| Crystal | Symmetry | System | Method | Remark | Result | observed |
|---|---|---|---|---|---|---|
| Br6 Cs2 Ta1(0001) surface | P-3m1, no. 164 | 18.8 Å film | r2SCAN | - | electronic density of states near the Fermi level (within about 0.2 eV) 1.163 states/eV per atom | - |
| Hf5 N6 Nb1 | P-6m2, no. 187 | - | r2SCAN | - | unit cell dimension a 3.112 Å; cell parameter along the c axis 16.38 Å | - |
| ZrTe | P-6m2 | Na substituting for Zr, 4.17% Na | r2SCAN | - | unit cell dimension a 3.821 Å; cell parameter along the c axis 3.869 Å; mean dopant-site bond length (CN = 6) 2.973 Å; ΔV_atom/V_atom 0.839 % | - |
| Mo1 Ta3 W2 | Pm, no. 6 | neutral vacancy on the tantalum sublattice (V_Ta) (next to 5 Ta and 3 W), 36-atom cell, from the pure elements | HSE06 | doubtful: it includes the strain energy of another functional's geometry | E_f 4.00 eV | - |
| PuCl3 | P63/m | Ca substituting for Pu, 1 in 6 | r2SCAN | doubtful: it includes the strain energy of another functional's geometry | substitution energy E_sub -0.11 eV | - |
| fergusonite CeNbO4 | - | - | PBEsol | - | atomic volume 12.9 Å³/atom | volume 13.54 Å³/atom (100 K, diffraction) |
| Fe2PtPdNi2 | P4/mmm | (101) surface, 7.7 Å film | LDA | - | work function Φ 4.74 eV | - |
| Ba1 O3 Ru1 | P6_3mc, no. 186 | - | LAK | doubtful: it includes the strain energy of another functional's geometry | E_form -2.08 eV atom⁻¹ | - |
| Al1 Ba2 Mg3 | R-3m, no. 166 | lead dopant on an aluminum site (Pb_Al), 1 in 4 | SG4 | - | electronic density of states near the Fermi level (within about 0.4 eV) 0.782 states/eV per atom | - |
| Pd1 Ta1 | P4/nmm, no. 129 | - | rMS-RPBEl | - | electronic density of states near the Fermi level (within about 0.4 eV) 0.574 states/eV per atom | - |
| MgTi4O8 | I-4m2 | neutral O vacancy (3-fold site), 26-atom cell, from the pure elements | r2SCAN | - | E_f 5.97 eV | - |
| Ga1 Pd9 Sn2 | P4/mmm, no. 123 | - | PET-MAD-S 1.6 (machine-learned potential) | - | bulk modulus 143 GPa | - |
| Al3 As5 In3 Sb1 | P3m1, no. 156 | neutral vacancy on the arsenic sublattice (V_As) (site 3 of 5), 36-atom cell | vdW-DF-C09 | doubtful: the moment doesn't fit the electron count, so bands are partly filled on this k-mesh | net spin magnetisation per cell 0.857 μ_B; max. atomic spin moment ms 0.151 μ_B | - |
| Ni2 Pt7(11-20) surface | P-31m, no. 162 | 4.7 Å film | HSE06 | doubtful: it includes the strain energy of another functional's geometry | specific surface energy 2.03 J/m2 | - |
| Heusler TiCo2Al | Fm-3m, no. 225 | yttrium dopant on a titanium site (Y_Ti), 1 in 8 | PET-OMat-S (machine-learned potential) | - | substitution energy E_sub 1.73 eV | - |
| Ge1 Si5 | R3, no. 146 | neutral germanium-on-silicon antisite (Ge_Si) (site 6 of 6), 48-atom cell, Si-rich | LDA | doubtful: it includes the strain energy of another functional's geometry | E_f -0.11 eV | - |
| Ga1 Ru3 Ti2 | P4/mmm, no. 123 | - | HSE06 | doubtful | electronic density of states near the Fermi level (within about 0.4 eV) 0.286 states/eV per atom | - |
| Co2 Cs1 P2(100) surface | I4/mmm, no. 139 | 3.6 Å film | PBEsol | - | computed energy gap 0.00 eV | - |
| Cr1 Li1 S2 | C2/m, no. 12 | - | rMS-RPBEl | - | max. atomic spin moment ms 2.821 μ_B | Cr1 Li1 S2 (P-3m1): ordered moment 2.26 μB (for Cr, powder neutron diffraction) |
| C2 Ta1 V1 | - | (100)-oriented film, about 13 Å thick, with W for the outermost V | HSEsol | - | work function Φ 4.09 eV | - |
| I6 K2 La1 Rb1 | R3, no. 146 | neutral vacancy on the potassium sublattice (V_K) (site 1 of 2), 30-atom cell, from the pure elements | PBEsol | - | E_f 4.18 eV | - |
| Ag2 Ga1 In1 Te4(100) surface | I-42m, no. 121 | 9.4 Å film | HISS | - | computed lowest direct band-gap energy E_dir 1.421 eV | AgGa0.5In0.5Te2 (alloy, I-42d): band gap 1.16 eV (film, 295 K, optical absorption edge) |
| C7 Hf6 Nb1 | R-3m, no. 166 | neutral vacancy on the carbon sublattice (V_C) (site 3 of 4), 42-atom cell, from the pure elements | r2SCAN | - | E_f 1.44 eV | - |
| In | I4/mmm, no. 139 | - | PBEsol | - | atomic volume 25.5 Å³/atom | volume 26.02 Å³/atom (diffraction) |